compound & symmetry & case & functional & remark & result & measured \\
\hline
Rb2Se2O5 & P1 & - & r²SCAN & - & magnetic moment per atom 0.00 μB/atom & - \\
Ti2N2F & I4/mmm & - & r²SCAN & - & average volume per atom 10.5 Å^3/atom & - \\
Ca2TaMoO6 & P21/m & - & r2SCAN+U+rVV10 & - & average volume per atom 12.2 Å^3/atom & - \\
kesterite-type Cu2ZnSnSe4 & - & - & HSE06 & - & calculated minimum direct energy gap 0.88 eV; calculated band gap including spin-orbit coupling 0.81 eV; mass density 5.54 g/cm³; energy relative to competing phases -13 meV per atom & band gap 1.0 eV (tetragonal), band gap 0.93 eV (tetragonal (kesterite or stannite), 300 K, spectroscopic ellipsometry), density 5.68 g/cm³ (tetragonal) \\
calcite-type ZnCO3 & - & - & HSE06 & - & formation energy -1.51 eV/atom & formation enthalpy -1.684 eV/atom (precipitated) \\
Mg3Nb6O11(02-21) slab & P-3m1 & - & r2SCAN+rVV10 & may be polar & surface energy γ 2.12 J/m2 & - \\
CuGePSe & R3m & - & r2SCAN+rVV10 & - & mass density 5.08 g/cm³; energy relative to competing phases 24 meV per atom; cohesive energy (E_coh) 3.80 eV/atom; DOS(EF) 0.12 per eV per atom & - \\
Ba2Cu2Cd2S5 & C2/m & (10-1) surface & r2SCAN+rVV10 & - & surface energy γ 0.53 J/m2 & - \\
La5Cu4As4O4Cl2(001) slab & I4/mmm & - & r²SCAN & - & surface energy γ 0.23 J/m2 & - \\
MgTaN2 & I41/amd & - & r²SCAN & - & average volume per atom 10.2 Å^3/atom & - \\
AgHg2BSe4 & I-42m & - & r2SCAN+rVV10 & - & mass density 7.30 g/cm³; energy relative to competing phases 40 meV per atom; cohesive energy (E_coh) 2.89 eV/atom & - \\
TiTe3 & P21/m & - & r2SCAN+rVV10 & - & mass density 6.53 g/cm³; energy relative to competing phases 42 meV per atom; cohesive energy (E_coh) 3.66 eV/atom; DOS(EF) 0.34 per eV per atom & - \\
YNiSi2 & Cmcm & (001) surface, no spin & r²SCAN & - & surface energy γ 1.47 J/m2 & - \\
SrInReO6 & P-31c & ion: Cu, by: interstitial, directions: 1 & a search for hops corrected in HSE06 (with a learned potential, which alone relaxed some or all structures) & - & HSE06 diffusion barrier for interstitial copper along the most favourable path 0.159 eV & - \\
Ti6O7 & P-1 & - & r²SCAN & - & average volume per atom 9.9 Å^3/atom & - \\
ordered CdTe0.75Se0.25 & Pmm2 & - & HSE06 & - & calculated minimum direct energy gap 1.39 eV & - \\
Mg2Co3Si(10-17) slab & R-3m & - & r²SCAN & - & work function Φ 3.97 eV & - \\
In3CrO6 & Ia-3 & - & r²SCAN & - & shear modulus μ 74 GPa; Young's modulus 194 GPa & - \\
AuIn32As7P24 & Cmm2 & - & r2SCAN+rVV10 & - & average volume per atom 26.1 Å^3/atom & - \\
In3AsS3 & Cm & - & HSE06 & - & calculated minimum direct energy gap 1.32 eV; calculated band gap including spin-orbit coupling 1.24 eV & - \\
HoMoO4Cl(001) slab & C2/m & - & r2SCAN+rVV10 & 4f levels left out & depth of the conduction band minimum below the vacuum level in semilocal DFT 5.31 eV; ionization energy (IE) calculated with a semilocal XC functional 8.23 eV & - \\
Ba2V3O9 & P21 & - & HSE06 (on a learned potential's structures, which DFT didn't relax again where its forces were small, with any size correction from that potential's own relaxations, and in HSE06's lattice) & here with no correction for the supercell's size & HSE06 diffusion barrier for interstitial copper along the most favourable path 0.372 eV & - \\
Mn2Fe3W(PO4)6 & R3 & neutral V_{O} defect, O-rich & r2SCAN+U & - & E_form 4.49 eV & - \\
Rb2CaF4 & I4/mmm & - & HSE06 & - & calculated minimum direct energy gap 8.17 eV & - \\
InN & - & - & the RPA on formation and cohesion (on r2SCAN's orbitals) & from fcc In & E_f (RPA) -0.04 eV/atom & formation enthalpy -17 kJ/mol \\
MgIn2SnAs4 & I-42m & - & r2SCAN+rVV10 & - & formation energy -0.38 eV/atom & - \\
Li8TaNb7O24 & R3 & In on Ta's site & the study of a defect (r2SCAN, along one configuration coordinate) & - & defect luminescence FWHM at 300 K 0.73 eV; defect Huang-Rhys factor S 25.7 & - \\
Ni2SiO4 spinel & - & - & r²SCAN & - & magnetic moment per atom 0.00 μB/atom & - \\
CaAg6Ga2 & P4/mmm & (102) surface & r²SCAN & - & work function Φ 4.03 eV & - \\
Ca7MgNb8F48 & P-1 & - & r²SCAN & - & formation energy -3.60 eV/atom & - \\
TlPm4Te3 & Cmmm & - & r2SCAN+rVV10 & - & mass density 7.71 g/cm³; energy relative to competing phases 14 meV per atom; DOS(EF) 0.40 per eV per atom & - \\
BeZnGe2As4 & I-4 & - & r2SCAN+rVV10 & - & magnetic moment per atom 0.00 μB/atom & - \\